DFT results

[DFT (PBEsol)] Ca4LaSe5 (I4/mmm), (001) surface, 14.8 Å film: vacuum work function = 2.83 eV
[hybrid DFT (HSE06)] CoPtNi2 (I4/mmm), (100) face, 5.4-Å-thick slab (remark: doubtful): near-Fermi-level density of states (DOS, window half-width ≈ 0.2 eV) = 0.292 states/eV per atom
[BEEF-vdW] Sr2SnGe2 (P4/mbm), neutral Ge vacancy, 30-atom cell: near-Fermi-level density of states (DOS, window half-width ≈ 0.4 eV) = 0.448 states/eV per atom
[r²SCAN+D3(BJ)] Cd2SnZn2Te5 (Cm), neutral vacant tellurium site (Va_Te) (next to 2 Zn), 30-atom simulation cell, with respect to the elemental phases: energy of formation = 0.78 eV
[DFT (PBEsol)] CsPdO6I (P312), neutral cesium self-interstitial (Cs_i), 27-atom simulation cell, with respect to the elemental phases: energy of formation = -1.39 eV
[hybrid DFT (HSE06)] SrZnO2 (Pna21), N substituting for O (site 1 of 2), 1 in 16: calculated widest DOS gap near the Fermi level EF = 2.438 eV, calculated electronic gap between occupied and empty levels = 2.438 eV, total magnetic moment per cell = 1 μ_B, largest on-site spin moment = 0.576 μ_B; vs expt.: SrZnO2 (Pnma): band gap 3.95 eV (nanostructure, optical absorption edge)
[DFT (PBEsol)] Fe3Al (Fm-3m), Cd substituting for Fe (next to 8 Fe), 1 in 24: length of lattice vector a = 5.703 angstrom, average of the 8 shortest interatomic distances from the doping site = 2.527 angstrom, change in average atomic volume = 2.362 %
[DFT (PBEsol)] Cs2BeO2 (C2/m), (010) face, 11.7-Å-thick slab: ionization energy = 3.13 eV